First-principles data

Q: What does revPBE give for fcc Fe (remark: not the ground state)?
A: The electronic density of states near the Fermi level (within about 0.2 eV) is 1.426 states/eV per atom, the ⟨v_F⟩ is 3.822 10⁵ m/s, the spin polarisation of the electronic states near the Fermi level is 15.36 % and the maximum site-projected spin moment is 1.046 Bohr magnetons.
In experiments on it, the ordered moment is 0.7 μB (γ (fcc), for Fe, approximate, metastable γ-Fe at low temperature).

Q: What does optB86b-vdW give for Co2NiPt2CuAl6 (Pmm2) (+2.4% uniaxial strain along [001])?
A: The electronic density of states near the Fermi level (within about 0.4 eV) is 0.412 states/eV per atom.

Q: What does DFT (LDA) give for LiCdPdSn (F-43m, no. 216)?
A: The ΔE_f is -0.50 eV/atom.

Q: What does DFT-PBEsol give for Ga2AlAs3 (Imm2, no. 44) ((001) biaxial strain, ε = +1%)?
A: The volume is 23.0 Å3/atom.

Task: estimate the PET-OMAD-S (machine-learned potential) result for AuPdSn2 (P-3m1) (remark: without LO-TO splitting).
Answer: maximum zone-center phonon frequency (no LO-TO splitting) 192 1/cm

Q: What does GFN1-xTB (tight binding) give for B4N3As (Amm2, no. 38) (remark: doubtful: it relaxed to a cell whose proportions differ from the given one's by over 8%)?
A: The calculated bandgap is 0.00 eV.

Task: estimate the rVV10 result for Sr3HfTi2O9 (P4/mmm, no. 123) ((001) biaxial strain, ε = +1%).
Answer: calculated direct band gap 2.074 eV

Q: What does rSCAN give for LaFe3B4O12 (R32, no. 155) (remark: not the ground state)?
A: The net magnetic moment μ is 0.75 μB per atom.

Q: What does DFT-PBE give for GeTaCSn (Pmm2)?
A: The longest Ta–neighbour distance in the first coordination sphere is 2.078 angstrom.

Q: What does DFT-PBEsol give for In3AsSb2 (Imm2, no. 44)?
A: The calculated bandgap is 0.00 eV.

Task: estimate the DFT-r2SCAN result for YIn2N3 (C2/c, no. 15) ((001) biaxial strain, ε = -4.5%).
Answer: electron band mass 0.18 m0

Task: estimate the PET-OMAD-S (machine-learned potential) result for PtGe2 (Pnnm, no. 58).
Answer: ΔE_f -0.39 eV/atom

Task: estimate the PW91 result for BaCaTi2O6 (Pm, no. 6).
Answer: calculated direct band gap 2.324 eV

Task: estimate the DFT-r2SCAN result for LiRh2As (Fm-3m, no. 225) (P = 3 GPa).
Answer: calculated bandgap 0.00 eV

Task: estimate the vdW-DF-cx result for SrMgHfZrO6 (Pmm2, no. 25) (P = 4 GPa).
Answer: calculated bandgap 2.95 eV

Q: What does DFT-PBE give for Sn2GeSiO8 (Cmmm)?
A: The m_h* (harmonic average over directions) is 1.505 m0.

Q: What does DFT-PBEsol give for Hf2SeS (Imm2, no. 44)?
A: The calculated bandgap is 0.00 eV.

Q: What does CHGNet 0.3.0 (machine-learned potential) give for WC-type NbN?
A: The volume is 11.1 Å3/atom.
As measured, it has a volume of 10.44 Å³/atom (diffraction).

Q: What does DFT-PBEsol give for W2Mo (P-3m1)?
A: The a-axis length is 4.453 angstrom, the c is 2.726 angstrom, the mass density is 16.44 g/cc and the average nearest-neighbor distance is 2.725 angstrom.

Task: estimate the GFN1-xTB (tight binding) result for PbSi2N4 (P21/m, no. 11).
Answer: polycrystalline transverse sound velocity 2.828 km/s and Debye temperature (elastic) 393.4 K

Q: What does DFT-PBEsol give for CrZrCN (R3m, no. 160) ((0001) biaxial strain, ε = -1%) (remark: not the ground state)?
A: The electronic density of states near the Fermi level (within about 0.2 eV) is 0.613 states/eV per atom, the ⟨v_F⟩ is 2.873 10⁵ m/s, the spin polarisation of the electronic states near the Fermi level is 51.74 %, the maximum site-projected spin moment is 2.082 Bohr magnetons, the strain energy is 3.546 meV/atom and the ⟨σ_∥⟩ (tension positive) is -5.132 GPa.

Task: estimate the DFT-PBEsol result for Ta2W3 (Fmmm, no. 69) (+2.4% equibiaxial strain in (010), other strain components zero).
Answer: average nearest-neighbor distance 2.781 angstrom, d_min(Ta–first shell) 2.802 angstrom and longest Ta–neighbour distance in the first coordination sphere 2.848 angstrom

Task: estimate the DFT (LDA) result for Pt2Ni2GeSi3 (Pm, no. 6) ((100) biaxial strain, ε = +1.6%).
Answer: electronic density of states near the Fermi level (within about 0.2 eV) 0.375 states/eV per atom

Q: What does DFT-PBE give for fcc Ti?
A: The bulk modulus B is 107 GPa.
As measured, Ti (P63/mmc) has a bulk modulus of 110 GPa (commercial purity).